Simulation summary

We ran DFT-PBE on Pd3NiSb12 (R-3, #148) and found that its cell length a is 13.39 Å and its c is 8.242 Å.

When GaAlN2 (Pmn21, #31) is calculated with DFT-PBEsol, the maximum first-shell N–neighbour separation r_max is 1.955 Å.

We ran MACE-MPA-0 (machine-learned potential) on LaScO3 (lanthanum scandate) (P3m1, #156) and found that its ΔEf is -3.47 eV/atom.

When a sheet of SiP is calculated with PBEsol+D3(BJ), the electron affinity (EA) is 4.11 eV.

When TaVSe5 (I4mm, #107) (at 2 GPa) is calculated with DFT-r2SCAN (remark: doubtful), the maximum local spin moment is 1.038 Bohr magnetons.

We ran DFT (LDA) on CdCl2-type NiCl2 (R-3m) (-1% biaxial strain in the (0001) plane) and found that its atomic volume is 17.6 A^3/atom. Experiment gives unstrained NiCl2 (R-3m) a volume of 20.31 Å³/atom (diffraction).

When HfTiBr8 (P2, #3) is calculated with PBE+D3(BJ), the mean first-shell distance ⟨R⟩ for the Br site is 2.588 Å.

When ZrTiO4 (zirconium titanate) (Cmmm, #65) (+2% uniaxial strain along [100]) is calculated with vdW-DF, the calculated lowest direct bandgap is 2.084 eV. Measurements on unstrained ZrTiO4 (alloy, Pbcn) find a band gap of 3.65 eV (diffuse reflectance at room temperature).

We ran LAK on LiPdGa2 (Fm-3m, #225) (on the lattice of LiPdAl2) and found that its calculated VBM–CBM gap is 0.00 eV.

We ran GW (G0W0@PBE) on InGaAlP3 (P3m1) (-2.25% uniaxial strain along [1-100]) and found that its calculated lowest direct bandgap is 1.599 eV.

When KYSn2O6 (Amm2, #38) (started as Cm) is calculated with DFT (LDA) (remark: doubtful: it includes the strain energy of another functional's geometry), the energy relative to the Amm2 phase is 0.01 meV per atom.

We ran DFT-PBE on BaCaYBiO6 (F-43m, #216) (on the lattice of BaCaYSbO6) and found that its average nearest-neighbor distance ⟨dNN⟩ is 2.245 Å and its Bi-site bond length averaged over the 6 nearest neighbours is 2.053 Å.

When Co3Bi2P2 (C2/m, #12) is calculated with DFT-PBE, the ΔEf is -0.06 eV/atom.

When Si5GeN8 (Pm, #6) (-3% biaxial strain in the (001) plane) is calculated with DFT-PBE, the calculated VBM–CBM gap is 4.09 eV.

When SrCaSn2O6 (Fm-3m) is calculated with HSE06@PBE, the calculated lowest direct bandgap is 3.316 eV.

We ran DFT-PBEsol on BaPbZr2O6 (Amm2) (-2% biaxial strain in the (100) plane) and found that its calculated lowest direct bandgap is 3.659 eV.

When cubic germanium telluride (Fm-3m, #225) is calculated with DFT-PBEsol, the bulk modulus K is 56 GPa. Measurements on GeTe (R3m) find a bulk modulus of 49.9 GPa.

When Mg6ZnO7 (R-3m, #166) is calculated with DFT-r2SCAN, the mh* (harmonic average over directions) is 1.638 m₀.

When SnPtS4 (P2/m) is calculated with PET-OMat-S+D3(BJ) (machine-learned potential), the atomic volume is 19.8 A^3/atom.

When In2AlSb3 (C2221, #20) is calculated with HSE06@PBE, the calculated lowest direct bandgap is 0.779 eV.

When NiS (nickel(II) sulfide) (Fm-3m, #225) (-0.5% biaxial strain in the (001) plane) is calculated with WC (remark: doubtful: the result may have an error that comes from the set-up or the analysis), the D(EF) is 0.634 states/eV per atom.

When Pb2ZrTiO6 (PZT 50/50) (P4mm, #99) (-3% uniaxial strain along [110]) is calculated with DFT-HSE06, the calculated lowest direct bandgap is 3.892 eV.

When In2GaAl3N6 (P3m1) is calculated with PET-OMat-S (machine-learned potential), the bulk modulus K is 157 GPa.

When Al4Se3S (P3m1, #156) is calculated with DFT-HSE06, the calculated VBM–CBM gap is 1.79 eV.